1. Cs1 I1 O6 Sn1 in P312, trigonal: r2SCAN density 4.74 g/cm³, energy above competing phases 45 meV/atom, cohesive energy 3.62 eV/atom
2. Fe1 Lu2 Mn1 O6 in P2_1/c, monoclinic: r2SCAN+U (remark: the magnetic order is undecided) magnetic moment 0.00 μB per atom
3. Cl8 Mn5 in P-3m1, trigonal: r2SCAN+U+rVV10 volume 22.6 Å³ per atom
4. Eu1 Rh1 Si1 in I4_1md, tetragonal: r2SCAN calculated band gap 0.00 eV
5. Li2GeF6 in P-31m: r2SCAN+rVV10 bulk modulus 28 GPa
6. NaCuF4 in P21: r2SCAN+rVV10 density 3.84 g/cm³, cohesive energy 3.66 eV/atom
7. Fe1 Mg1 O8 S2 in C2/m, monoclinic: r2SCAN+U density 3.33 g/cm³, energy above competing phases -3 meV/atom
8. Ga3 Sc5 in Pbam, orthorhombic: r2SCAN calculated band gap 0.00 eV
9. infinite-layer LaNiO2, double counting: following, kelvin: 600: PBEsol+DMFT at 600 K magnetic ions' share of the states at the poorer edge of the gap by DMFT, taken as 0 if there is no gap or a wide band sets it 0.0 %
10. Co1 Cs4 O2 Te1 in Imm2, orthorhombic: r2SCAN density 3.75 g/cm³, cohesive energy 3.10 eV/atom
11. Sr2Cd3I10 in R-3m: HSE06+D3 calculated least direct gap 3.49 eV, density 5.30 g/cm³, energy above competing phases 36 meV/atom
12. In1 P2 Tl1 in P-42_1m, tetragonal: r2SCAN+rVV10 magnetic moment 0.00 μB per atom
13. Al1 La1 Pt1 in Pnma, orthorhombic: r2SCAN formation energy -1.12 eV per atom
14. Cs1 Cu1 Hg1 Te2 in I-4m2, tetragonal: r2SCAN calculated least direct gap 0.53 eV
15. Cl (chlorine) in Cmce, orthorhombic, spin polarisation off: PBE calculated band gap 2.30 eV
16. Mn2SiO4 (manganese orthosilicate) in Fd-3m, cubic: PBE volume 10.6 Å³ per atom; vs experiment: Mn2SiO4 (Pnma): volume = 11.62 Å³/atom (diffraction)
17. Ba1 Ge2 Mg2 in I4/mmm, tetragonal: PBE formation energy -0.48 eV per atom
18. Ag2 O4 Sm1 in I4_1/a, tetragonal: PBE (remark: 4f moments left out) largest atomic moment 0.12 μB, magnetisation 0.08 T, size of the spin polarisation at Fermi level 29 %, lead of parallel spins over the best other order 2 meV per magnetic atom
19. SrLu2O4 in P2/m: HSE06 volume 16.2 Å³ per atom
20. Ac2 Ag1 Al1 in Fm-3m, cubic: r2SCAN magnetic moment 0.00 μB per atom
21. Fe2 Ir5 Zr1 in I4/mmm, tetragonal: PBE density 16.65 g/cm³, energy above competing phases 38 meV/atom, cohesive energy 6.97 eV/atom, states at Fermi level 0.55 per eV per atom
22. KInSn2S6 in Cm: HSE06 calculated least direct gap 2.80 eV
23. Lu2CuTiO6 in P21/c, element: Cu: PBEsol+U+V (U and V by linear response) largest moment of an atom by PBEsol+U+V 0.68 μB
24. AgCuS (silver copper sulfide) in Pbcm, orthorhombic: r2SCANh magnetic moment 0.00 μB per atom